Simulation summary

- Hf<sub>2</sub>VN<sub>3</sub> in Immm, no. 71: r²SCAN mean distance to the nearest neighbour 2.214 Å, lattice constant a 3.181 Å, lattice constant b 4.447 Å, lattice constant c 9.361 Å, mean distance from the V site to its 6 nearest neighbours 2.229 Å
- CsCdAs in C2/m, no. 12, constrained to the CsZnAs lattice: r²SCAN lowest optical phonon at the zone centre (negative if imaginary) 35.49 cm⁻¹
- CaMg<sub>3</sub>H<sub>4</sub>P<sub>4</sub> in P2, no. 3: GGA-PBEsol computed smallest direct gap 1.513 eV
- MgHfIrGa in F-43m: BLYP density of states within about 0.2 eV of the Fermi level 0.485 states/eV per atom, mean Fermi velocity 4.978 10⁵ m/s
- PtCuAl<sub>2</sub> in Cm, no. 8: SevenNet-0 (machine-learned potential) volume 14.3 Å³ per atom
- HfTiFe10 in C2/m: r²SCAN (remark: doubtful) density of states within about 0.4 eV of the Fermi level 0.731 states/eV per atom, spin polarisation near the Fermi level -49.39 %, highest zone-centre vibration of the computed cell 297.5 cm⁻¹, largest spin moment on one atom 2.701 μB, energy of mixing from TiFe5 and HfFe5 in the Cmmm structure 6.241 meV/atom
- CsScCdF<sub>6</sub> in P312, no. 149: HSE volume 20.8 Å³ per atom
- La<sub>2</sub>TlTe in Cmcm, no. 63: DFT-LDA (remark: doubtful: it includes the strain energy of another functional's geometry) formation energy -1.01 eV per atom
- CdSc3C in Pm-3m: r²SCAN lowest optical phonon at the zone centre (negative if imaginary) 124.7 cm⁻¹
- Sn4CGe3 in P-4m2: GGA-PBEsol density of states within about 0.2 eV of the Fermi level 0.171 states/eV per atom
- Sc2OSeF2 in R-3m: RS-DDH+SOC computed smallest direct gap 3.002 eV
- Y2Zn2AsSbO2 in P4mm, on the lattice of La2Zn2AsSbO2: HSE computed band gap 0.98 eV
- Na<sub>2</sub>ZnSiS<sub>4</sub> in I-4, no. 82: r²SCAN density 2.523 g/cm³, mean distance to the nearest neighbour 2.323 Å, lattice constant a 6.283 Å, lattice constant c 8.926 Å, mean distance from the Na site to its 4 nearest neighbours 2.794 Å
- corundum-type gallium oxide, biaxially strained by +2% in the (10-10) plane: GGA-PBEsol (remark: without LO-TO splitting) highest zone-center phonon 650 cm⁻¹; vs lab value: Ga2O3 (corundum, R-3c): highest zone-centre phonon 686.7 cm⁻¹ (film, Raman scattering)
- WMo<sub>2</sub> in Fd-3m, no. 227, constrained to the WCr<sub>2</sub> lattice: DFT-LDA density of states within about 0.2 eV of the Fermi level 0.966 states/eV per atom
- W2Co3Cu in R-3m: HSE (remark: doubtful: the cells may be in different spin or electronic states, so their differences needn't come from the stated change; without LO-TO splitting) highest zone-center phonon 414 cm⁻¹
- ordered Cd<sub>0.25</sub>Hg<sub>0.25</sub>Zn<sub>0.5</sub>S in I-42m, no. 121: PET-OMat-S (machine-learned potential) (remark: without LO-TO splitting) highest zone-center phonon 297 cm⁻¹
- BaCd<sub>2</sub>S<sub>3</sub> in Immm, no. 71: HSEsol volume 23.5 Å³ per atom
- Ag<sub>2</sub>CuSiTe<sub>4</sub> in I-42m, no. 121: r2SCAN+SOC computed band gap 0.00 eV
- molybdenum phosphide in P-6m2, no. 187, biaxially strained by +2% in the (11-20) plane: HSE density of states within about 0.2 eV of the Fermi level 0.293 states/eV per atom, mean Fermi velocity 7.783 10⁵ m/s, energy relative to the unstrained cell 18.53 meV/atom, mean in-plane stress, positive in tension 10.30 GPa
- ordered In<sub>0.2</sub>Ga<sub>0.8</sub>As<sub>0.4</sub>Sb<sub>0.6</sub> in R3m, no. 160, uniaxial strain ε = -1.5% along [0001]: PET-OMat-S (machine-learned potential) lowest optical phonon at the zone centre (negative if imaginary) 30.50 cm⁻¹
- 2H-aluminum phosphide, at 1.5 GPa: PET-MAD-S 1.6 (machine-learned potential) mean lattice thermal conductivity at 300 K 119.8 W/(m K), lattice thermal conductivity across the c axis at 300 K 121.4 W/(m K), lattice thermal conductivity along the c axis at 300 K 116.7 W/(m K), mean lattice thermal conductivity at 300 K with a single isotope of each element 119.8 W/(m K); vs lab value: AlP (cubic, F-43m) at ambient pressure: thermal conductivity 92 W/(m K); AlP (sphalerite, F-43m) at ambient pressure: thermal conductivity 92 W/(m K) (300 K); AlP (zincblende, F-43m) at ambient pressure: thermal conductivity 90 W/(m K) (298 K)
- NaLi<sub>2</sub>Se<sub>9</sub> in Imm2, no. 44: HSE volume 24.4 Å³ per atom
- YTiInGa in F-43m, no. 216: r2SCAN+D3(BJ) (remark: not the ground state) volume 21.0 Å³ per atom
- LaScGa<sub>2</sub> in Cmmm, no. 65: GGA-PBEsol (remark: doubtful: it relaxed to a cell whose proportions differ from the given one's by over 8%) density of states within about 0.4 eV of the Fermi level 0.625 states/eV per atom
- barium metavanadate in C2/m, no. 12: MACE-MPA-0 (machine-learned potential) volume 19.1 Å³ per atom
- Ag<sub>2</sub>SbAlSe<sub>4</sub> in I-4, no. 82: DD-PBE0 computed smallest direct gap 1.873 eV
- vulcanite CuTe in Pmmn: r2SCAN+rVV10 mean Fermi velocity 7.664 10⁵ m/s
- CsRbAuAs in Ama2, no. 40: AM05 (remark: doubtful: it includes the strain energy of another functional's geometry) formation energy -0.43 eV per atom
- Ba<sub>2</sub>CaRuS<sub>6</sub> in I4/m, no. 87: mBEEF volume 24.4 Å³ per atom
- Ca<sub>2</sub>C in Fm-3m, no. 225: GGA-PBEsol (remark: without LO-TO splitting) highest zone-center phonon 253 cm⁻¹
- LaPtZn in P-6m2: r²SCAN density 9.844 g/cm³, mean distance to the nearest neighbour 2.785 Å, lattice constant a 4.434 Å, lattice constant c 3.956 Å, mean distance from the Pt site to its 3 nearest neighbours 2.560 Å